Computed values

Zn2Ga2O5 in R3m, +1.5% (10-10) biaxial strain by MACE-MPA-0 (machine-learned potential) -> mean atomic volume 11.6 Å³/atom
HfZrAsP in R3m by r2SCAN -> mean atomic volume 19.1 Å³/atom
Ga2Al2PSbAs2 in Fmm2 by PET-OMat-S (machine-learned potential) -> mean atomic volume 24.4 Å³/atom
Ca4GeP in P4/mmm by LDA -> mean atomic volume 27.3 Å³/atom
SrZrO3 in R-3c by HSE06 -> mean atomic volume 13.9 Å³/atom [experiment: SrZrO3 (Pnma): volume 13.79 Å³/atom (diffraction)]
VPd2Cu in P4/mmm by LDA -> mean atomic volume 13.0 Å³/atom
Rb2PbCd2Se4 in C2/m, +1% uniaxial strain along [010] by r2SCAN+rVV10 -> mean atomic volume 30.8 Å³/atom
CdCN2 in R-3m, +0.5% (0001) biaxial strain by r2SCAN -> mean atomic volume 13.3 Å³/atom [experiment: unstrained CdCN2 (R-3m): volume 13.10 Å³/atom (diffraction)]